Simulation summary

DFT (PBEsol) predicts that a sheet of GST-124 (GeSb2Te4) has a cell parameter a of 4.191 angstrom, an average nearest-neighbour interatomic distance of 2.947 angstrom and a thickness between the outermost atoms of 10.92 angstrom.

PET-OMat-S (machine-learned potential) predicts that zinc-blende indium mononitride (+1.5% uniaxial strain along [110]) has a lowest ω_opt(Γ) (< 0 if imaginary) of 425.7 cm-1.

CHGNet 0.3.0 (machine-learned potential) predicts that α-PbO2-type germanium(IV) oxide (space group Pbcn) has a cell volume per atom of 9.5 Å^3/atom. In experiments on GeO2 (P42/mnm), the volume is 9.20 Å³/atom (diffraction).

non-SCC DFTB (tight binding) gives low quartz (silicon(IV) oxide) a cell volume per atom of 12.3 Å^3/atom. Measurements on SiO2 (P3221) find a volume of 12.54 Å³/atom (diffraction).